Computed values

PET-OMAD-S (machine-learned potential) gives LiAg3I4 (I-42m) (+3% biaxial strain in the (001) plane) an energy difference ΔE with respect to the unstrained lattice of 2.571 meV/atom and an average in-plane normal stress (+ tensile, − compressive) of 0.387 GPa.

r²SCAN gives Ba2 Cd2 Cu2 S5 (C2/m) (+2% strain applied along the [001] axis) a theoretical minimum vertical band gap of 1.484 eV. When unstrained Ba2 Cd2 Cu2 S5 (C2/m) is measured, the band gap is 2.21 eV (UV-vis diffuse reflectance).

r2SCAN+rVV10 gives O3 Pd1 Te1 (P2_1/m) ((001)-plane biaxial strain: +0.5%) an energy difference ΔE with respect to the unstrained lattice of 0.110 meV/atom and an average in-plane normal stress (+ tensile, − compressive) of 0.238 GPa.

PBEsol gives Ag1 K5 O2 S1 (P4/mmm) (in the K5AuO2S lattice) (remark: without LO-TO splitting) a top zone-centre optical mode of 563 cm⁻¹.

HSE06 predicts that Fe1 Ge3 La1 (I4mm) ((001)-plane biaxial strain: -1.5%) has a lowest Γ-point phonon frequency excluding acoustic modes (imaginary reported as negative) of 103.7 cm⁻¹.

LDA gives Al2 In1 N1 P2 (I-4m2) a B0 of 101 GPa.

HSE06 predicts that Sn2Pb2S3Se (Cm) (remark: doubtful: the cell and its end members may not have kept one structure) has an alloy formation enthalpy from the C2/m parent compounds Pb4S3Se and Sn4S3Se of -0.072 meV/atom.

r²SCAN predicts that Ba1 Cu1 In1 (P-6m2) has a theoretical band-gap energy of 0.00 eV.

PET-OMat-S (machine-learned potential) predicts that ordered Mg0.75Zn0.25O (C2/m) ((010)-plane biaxial strain: -1.6%) has an energy difference ΔE with respect to the unstrained lattice of 5.454 meV/atom and an average in-plane normal stress (+ tensile, − compressive) of -5.756 GPa.

PET-OMat-S (machine-learned potential) gives Mo1 P3 Ta1 W1 (R3) a lowest Γ-point phonon frequency excluding acoustic modes (imaginary reported as negative) of 145.7 cm⁻¹.

LDA predicts that Ge3 Pd4 Pt2 (Amm2) has a volume per atom of 14.7 Å³ per atom.

r²SCAN predicts that Al1 Cu2 In1 O4 (C2/m) has a lattice parameter a of 11.55 Å, a lattice constant b of 3.053 Å, a c of 5.419 Å, a mass density of 5.845 g cm⁻³, a mean distance to the closest neighbouring atom of 1.893 Å and a conventional-cell β of 98.17 degrees.

r²SCAN predicts that Cu2 La1 Lu1 O4 (P-3m1) has a volume per atom of 16.4 Å³ per atom.

r²SCAN gives ordered CdS0.2Te0.8 (I-4m2) a volume per atom of 33.1 Å³ per atom.

MACE-MPA-0 (machine-learned potential) gives Ir1 Mg1 Pt1 Ti1 (I-4m2) a C44 of 87.31 GPa, a Hill-averaged Poisson ratio of 0.331, a speed of sound (longitudinal, polycrystalline) of 4.764 km/s, a polycrystalline shear wave velocity of 2.394 km/s and a θD from elastic constants of 322.6 K.

HISS gives Ba3 Ga4 Si4 Sr1 (P-6m2) (-2.25% strain applied along the [0001] axis) a DOS near EF (about ±0.4 eV) of 0.338 states/eV per atom, an energy difference ΔE with respect to the unstrained lattice of 3.664 meV/atom and a uniaxial stress (tension positive) of -1.940 GPa.

PBEsol predicts that ordered La2Se0.75S2.25 (Pm) has a speed of sound (longitudinal, polycrystalline) of 4.739 km/s, a polycrystalline shear wave velocity of 2.572 km/s and a θD from elastic constants of 292.8 K.

PBEsol predicts that Ba3 Co1 O6 (C2/m) has a lowest Γ-point phonon frequency excluding acoustic modes (imaginary reported as negative) of 86.00 cm⁻¹.

SevenNet-l3i5 (machine-learned potential) predicts that HfInS2 (R-3m) (remark: without LO-TO splitting) has a top zone-centre optical mode of 343 cm⁻¹.

r²SCAN predicts that A15 Ta3Au (Pm-3n) has a lowest Γ-point phonon frequency excluding acoustic modes (imaginary reported as negative) of 76.43 cm⁻¹.

HISS predicts that Sc2NbGaC (P4/mmm) (remark: without LO-TO splitting) has a top zone-centre optical mode of 680 cm⁻¹.

r²SCAN gives Te1 Y5 (P4/mmm) a lattice parameter a of 3.874 Å, a c of 12.41 Å, a mass density of 5.099 g cm⁻³ and a mean distance to the closest neighbouring atom of 3.382 Å.

rSCAN predicts that Ba1 O6 Pb1 Zr2 (Imm2) (remark: doubtful: it includes the strain energy of another functional's geometry) has a ΔEf of -3.21 eV per atom.

LDA predicts that MgC2 (C2/m) has a theoretical band-gap energy of 2.13 eV.

HISS predicts that Cs2MgI2Cl2 (I4/mmm) has a theoretical band-gap energy of 5.06 eV.

PBEsol gives Ag1 Ir1 Pt2 (Pmmm) (in the IrPt2Cu lattice) a theoretical band-gap energy of 0.00 eV.

HSE03 predicts that B2 Co1 Fe2 (P2/m) (remark: doubtful: the cell isn't fully relaxed) has a DOS near EF (about ±0.4 eV) of 0.329 states/eV per atom, a spin polarization around the Fermi energy of -50.90 % and a maximum site-projected spin moment of 3.017 μ_B.

r²SCAN gives Cu2Au (Cmcm) a ΔEf of -0.03 eV per atom.

MACE-MPA-0 (machine-learned potential) predicts that LiYAg2P2 (P-3m1) has a ΔEf of -0.65 eV per atom.

r²SCAN predicts that ordered Sn0.4Ge0.6 (Imm2) has a DOS near EF (about ±0.4 eV) of 0.079 states/eV per atom and a maximum zone-centre vibrational frequency of the computational cell of 254.1 cm⁻¹.

PET-OMat-S (machine-learned potential) gives ordered Mg0.5Zn0.5O (P-3m1) (+1% strain applied along the [0001] axis) a lattice thermal conductivity at 300 K, averaged over x, y and z of 4.997 W/m-K, a lattice thermal conductivity κ⊥ (normal to c) at 300 K of 5.465 W/m-K, a lattice contribution to the c-axis thermal conductivity at 300 K of 4.059 W/m-K and a directionally averaged lattice thermal conductivity at 300 K without isotope scattering of 5.071 W/m-K.

HSE06 gives Pd1 Sr1 (R-3m) (in the SrCu lattice) a DOS near EF (about ±0.2 eV) of 0.596 states/eV per atom and an average vF of 3.243 10⁵ m/s.